{"compound": "NbSe2", "system": "sheet, under +0.5% of biaxial strain in its plane", "method": "DFT-LDA", "work function [eV]": 5.8}
{"compound": "WMo2S6", "system": "neutral Mo-on-W antisite in a sheet, 36-atom cell, from the pure elements", "method": "DFT (PBEsol)", "formation energy [eV]": -0.2}
{"compound": "orthorhombic EuPtAl3", "space_group": "Fmm2", "method": "PBEsol+U", "density of states within about 0.4 eV of the Fermi level [states/eV per atom]": 0.509, "spin polarisation near the Fermi level [%]": 8.07, "largest spin moment on one atom [μB]": 6.697}
{"compound": "LuIn3", "space_group": "Pm-3m", "system": "(111) surface, 7.8 Å film", "method": "DFT (PBEsol)", "surface energy [J/m²]": 0.9}
{"compound": "LuSc5Ta2O14", "space_group": "C2", "method": "DFT (PBEsol)", "density [g/cm³]": 6.402, "mean distance to the nearest neighbour [Å]": 2.020, "lattice constant a [Å]": 10.01, "lattice constant b [Å]": 7.140, "lattice constant c [Å]": 7.155, "β of the conventional cell [°]": 90.52}
{"compound": "AuGaTe2", "space_group": "P3m1", "system": "Zn substituting for Ga, 25% Zn", "method": "DFT (PBE)", "lattice constant a [Å]": 4.452, "lattice constant c [Å]": 7.313, "mean distance from the doped site to its 4 nearest neighbours [Å]": 2.740, "change in volume per atom [%]": -1.913}
{"compound": "Y4CaCdSe8", "space_group": "F-43m", "method": "r²SCAN+rVV10", "hole mass (harmonic mean over directions) [m_e]": 0.566}
{"compound": "rhombohedral CrTaC2", "space_group": "R-3m", "system": "(10-10)-oriented surface, 3.6 Å film", "method": "DFT (PBEsol)", "surface energy [J/m²]": 2.7}
{"compound": "GaSe (gallium selenide)", "system": "ultrathin sheet, under -1% of biaxial strain in its plane", "method": "DFT (PBEsol)", "lattice constant a [Å]": 3.702, "height between the outermost atoms [Å]": 4.857}
{"compound": "zincblende aluminum arsenide", "system": "(110)-oriented surface, 16.2 Å film", "experiment": "bulk AlAs (zincblende, F-43m): smallest direct gap 3.03 eV (300 K, excitonic gap, photoluminescence)", "method": "HSE06@PBE", "theoretical smallest direct gap [eV]": 2.251}
{"compound": "monoclinic ordered W0.4Mo0.6", "space_group": "C2/m", "system": "(100)-oriented surface, 19.2 Å film", "method": "DFT (PBEsol)", "work function [eV]": 4.2}
{"compound": "SnSSe", "space_group": "P3m1", "system": "As substituting for S (site 3 of 3), 1 in 12", "experiment": "SnSSe (alloy, P-3m1): band gap 1.59 eV (nanostructure, diffuse reflectance)", "method": "PBE+D3(BJ)", "theoretical widest gap near the Fermi level [eV]": 0.242, "theoretical gap between filled and empty levels [eV]": 0.000}
{"compound": "rock-salt ZnO", "space_group": "Fm-3m", "experiment": "ZnO (P63mc): Debye temperature 415 K; ZnO (ZnO structure, P63mc): transverse speed of sound 2.8 km/s (polycrystal); ZnO (hexagonal, point group 6mm, P63mc): longitudinal speed of sound 6400 m/s (single crystal, extensional mode)", "method": "MACE-MPA-0 (machine-learned potential)", "longitudinal speed of sound in a polycrystal [km/s]": 6.402, "transverse speed of sound in a polycrystal [km/s]": 3.178, "elastic Debye temperature [K]": 490.0}
{"compound": "YSc5N6", "space_group": "Pmmm", "system": "Ti substituting for Sc (site 2 of 3), 1 in 10", "method": "DFT (PBEsol)", "theoretical gap between filled and empty levels [eV]": 0.000}
{"compound": "trigonal SnSi2Ge3", "space_group": "P3m1", "system": "(11-20)-oriented surface, 6.1 Å film, hydrogen-capped", "method": "DFT (PBEsol)", "ionization energy [eV]": 4.7}
{"compound": "Ti2Ag", "space_group": "I4/mmm", "system": "In substituting for Ag, 1 in 9", "method": "DFT-LDA", "density of states within about 0.4 eV of the Fermi level [states/eV per atom]": 0.832}